DFT results

## Mg2SSe (space group R3m), at 3 GPa
HSE06@PBE results
computed minimum direct band gap: 3.778 eV

## Ga2Al2PAs3 (space group P-4m2), +0.5% biaxial strain in the (001) plane
GW (G0W0 from PBE) results
computed minimum direct band gap: 1.835 eV

## MgZnAl4O8 (space group F-43m)
GGA-PBEsol results
remark: without LO-TO splitting
highest phonon wavenumber at q = 0 (without LO–TO splitting): 750 cm-1

## Ru2GeSi (space group P4/mmm), +1% biaxial strain in the (110) plane
r2SCAN meta-GGA results
DOS within ~0.2 eV of E_F: 0.156 states/eV per atom
elastic strain energy: 2.828 meV/atom
mean in-plane normal stress in the tension-positive convention: 3.445 GPa

## HfO2 (space group P42/nmc), -3.6% biaxial strain in the (100) plane
GLLB-SC results
computed electronic band gap: 7.32 eV
experimental value: unstrained HfO2 (monoclinic, P21/c): band gap = 5.7 eV

## Sr2WMoO6 (space group Fm-3m)
GGA-PBEsol results
remark: doubtful
atomic volume: 12.4 Å³/atom

## HfNbO4 (space group P-4m2), [001] axis strained uniaxially by +1%
GGA-PBEsol results
a: 3.539 Å
lattice constant c: 5.086 Å
ρ: 8.743 g/cm^3
nearest-neighbor distance averaged over all atoms: 2.044 Å
min. Hf–1NN distance: 2.054 Å
d_max from Hf to its first coordination shell: 2.054 Å

## Mo2CoNiP2 (space group P-62m), +1% biaxial (0001) strain at constant perpendicular cell length
GGA-PBE results
nearest-neighbor distance averaged over all atoms: 2.301 Å
min. P–1NN distance: 2.209 Å
d_max from P to its first coordination shell: 2.443 Å

## rutile GeO2 (space group P42/mnm)
rigid-ion Morse (force field) results
atomic volume: 9.4 Å³/atom
experimental value: volume = 9.22 Å³/atom (diffraction)

## Sr3HfTi2O9 (space group P4/mmm), +2.25% shear strain between [100] and [001]
GGA-PBE results
remark: doubtful: the cell may not be fully relaxed
nearest-neighbor distance averaged over all atoms: 2.134 Å

## ordered TiSi0.5Ge0.5 (space group Pmmm), ε_biax = -1% in the (001) plane
TPSS results
computed electronic band gap: 0.00 eV

## MoAl3 (space group I4/mmm)
rev-vdW-DF2 results
lowest zone-center optical phonon frequency (negative if imaginary): 192.3 cm-1

## In2GaP3 (space group Imm2)
GGA-PBEsol results
lowest zone-center optical phonon frequency (negative if imaginary): 67.22 cm-1

## VSe2 (space group P-3m1)
r2SCAN meta-GGA results
remark: not the ground state
DOS within ~0.2 eV of E_F: 0.421 states/eV per atom
average band velocity magnitude at E_F: 2.548 10⁵ m/s
spin polarisation in the vicinity of the Fermi level: 47.94 %
max. atomic spin moment m_s: 1.152 μ_B

## Al3B4N7 (space group Cm)
DFT-LDA results
remark: doubtful
m_e*: 0.49 m0

## delta′-LiAl3 (space group Pm-3m)
DFT-LDA results
remark: without LO-TO splitting
highest phonon wavenumber at q = 0 (without LO–TO splitting): 380 cm-1

## NiVTe4 (space group P2_1/m), [010] axis strained uniaxially by -2.4%
MACE-MPA-0 (machine-learned potential) results
atomic volume: 25.8 Å³/atom

## wurtzite InN (space group P63mc)
GGA-PBEsol results
bulk modulus B: 135 GPa
experimental value: bulk modulus = 140 GPa (wurtzite, 300 K, adiabatic, derived from measured elastic constants)

## TaNbO5 (space group C2/m), +1% uniaxial strain along [010]
BLYP results
computed minimum direct band gap: 1.848 eV

## HfZrN2 (space group P-6m2)
GGA-PBE results
a: 3.174 Å
lattice constant c: 5.471 Å
ρ: 10.36 g/cm^3
nearest-neighbor distance averaged over all atoms: 2.281 Å

## InGa3Al2N6 (space group Cm)
mBJ results
m_e*: 0.27 m0

## As2STe2, freestanding sheet
GGA-PBE results
nearest-neighbor distance averaged over all atoms: 2.749 Å
distance between the outermost atomic planes: 6.716 Å
a: 3.936 Å
average first-shell bond length around the As site: 2.789 Å

## ZnCu2 (space group I4/mmm), ε_biax = +2% in the (001) plane
revPBE results
DOS within ~0.2 eV of E_F: 0.306 states/eV per atom
average band velocity magnitude at E_F: 11.38 10⁵ m/s
mean in-plane normal stress in the tension-positive convention: 0.206 GPa

## BAl2P2As (space group Imm2)
PET-MAD-S 1.6 (machine-learned potential) results
enthalpy of formation: -0.36 eV atom⁻¹

## NaScTe2 (space group I4/mcm), lattice parameters set to NaAlTe2 values
GGA-PBEsol results
remark: doubtful
m_e*: 0.98 m0

## La2BiAlO6 (space group P4/mmm)
MACE-MPA-0 (machine-learned potential) results
remark: without LO-TO splitting
highest phonon wavenumber at q = 0 (without LO–TO splitting): 761 cm-1

## Hf2TiSnS8 (space group Cm), ε_biax = -3% in the (100) plane
MACE-MPA-0+D3(BJ) (machine-learned potential) results
elastic strain energy: 21.50 meV/atom
mean in-plane normal stress in the tension-positive convention: -5.682 GPa

## ordered Hf0.5Zr0.5O2 (space group P-4m2), [001] axis strained uniaxially by +3.6%
SCAN results
computed electronic band gap: 4.98 eV

## SrGaGeH (space group P3m1), ε_biax = +1% in the (10-10) plane
r2SCAN meta-GGA results
elastic strain energy: 1.000 meV/atom
mean in-plane normal stress in the tension-positive convention: 1.088 GPa

## Sn3As4 (space group P63/m)
GGA-PBE results
enthalpy of formation: 0.15 eV atom⁻¹

## zinc-blende InP (space group F-43m), ε_biax = +1% in the (001) plane
SCAN results
direction-averaged hole mass m_h (harmonic mean): 0.118 m0
experimental value: unstrained InP (F-43m): hole mass = 0.64 m_e (density-of-states)

## Ba2RuPbO6 (space group P4/mmm), [100] axis strained uniaxially by +2.4%
SevenNet-0 (machine-learned potential) results
elastic strain energy: 3.855 meV/atom
σ (uniaxial, tension positive): 3.311 GPa